Simulation summary

crystal	space group	case	functional	result	experiment
NaTl-type LiIn	-	-	WC	mean atomic volume 19.9 Å³ per atom	volume = 19.53 Å³/atom (diffraction)
TiNb2Mo3N6	P3m1	+4.5% shear strain between [11-20] and [1-100]	DFT-r2SCAN	avg. NN distance r_NN 2.166 Å; minimum distance from Ti to its nearest neighbors 2.106 Å; distance from Ti to its farthest first-shell neighbor 2.152 Å	-
TaNb4N5	Amm2	-	MACE-MPA-0 (machine-learned potential)	enthalpy of formation -1.09 eV/atom	-
Mo5Ge3	I4/mcm	+0.8% biaxial strain in the (001) plane	PET-MAD-S 1.6 (machine-learned potential)	mean atomic volume 15.2 Å³ per atom	-